triclinic C6H11NO5 (P1) (+0.5% axial strain in the [010] direction) was studied in rVV10, where its volume equals 8.1 Å³ per atom. Measurements on unstrained C6H11NO5 (P1) find a volume of 8.15 Å³/atom (150 K, diffraction).

Within HSE06+D3(BJ), Hf2Sn3S10 (P-3m1) is found to have a calculated smallest direct gap of 2.499 eV.

hexagonal Ca3Ag3As2Sb (P-62m) was studied in PBEsol, where its formation energy equals -0.79 eV per atom.

In2AgSb (Amm2) was studied in PET-MAD-S 1.6 (machine-learned potential), where its volume equals 28.4 Å³ per atom.

hexagonal Nb-Ta compound Nb5Ta (P-62m) was studied in LDA (VWN), where its density of states within about 0.2 eV of the Fermi level equals 1.381 states/eV per atom.

trigonal Sn2VSe4Te2 (P3m1) was studied in PET-OMAD-S (machine-learned potential) (remark: doubtful: it includes the strain energy of another functional's geometry), where its formation energy equals -0.18 eV per atom.

cubic Ta-Mn-Ga compound TaMn2Ga (Fm-3m) was studied in r2SCAN+rVV10, where its magnetic moment equals 1.22 μB per atom.

Within r²SCAN, PbHgSi2P4 (I-4) (remark: doubtful: it includes the strain energy of another functional's geometry) is found to have a formation energy of 0.00 eV per atom.

monoclinic NbTaS2Se2 (C2/m) was studied in r2SCAN+D3(BJ), where its density equals 6.593 g/cm³, its mean distance to the nearest neighbour equals 2.509 Å, its lattice constant a equals 13.57 Å, its lattice constant b equals 3.426 Å, its lattice constant c equals 5.922 Å and its β of the conventional cell equals 114.8 °.

Bi2Si2O7 (C2/m) (+1% biaxial strain in the (001) plane) was studied in PBEsol, where its electron effective mass equals 0.76 electron masses.

tetragonal Ir-Al compound Ir7Al (I4/mmm) was studied in vdW-DF, where its calculated band gap equals 0.00 eV.

Within PBEsol, La2S2Te (P-3m1) is found to have a calculated smallest direct gap of 2.080 eV.

K2PdS2 (Pbam) was studied in PET-OMAD-S (machine-learned potential), where its lowest optical phonon at the zone centre (negative if imaginary) equals 45.41 cm⁻¹.

hexagonal palladium sulfide Pd2S (P63/mmc) was studied in HSE06, where its volume equals 15.7 Å³ per atom.

Within M06-HF, C18H4I4N4S4 (P-1) (at 4 GPa) is found to have a calculated band gap of 6.80 eV.

Within RPA@r2SCAN, orthorhombic Y-V-Co compound Y2VCo2 (Immm) is found to have a formation energy of -0.08 eV per atom.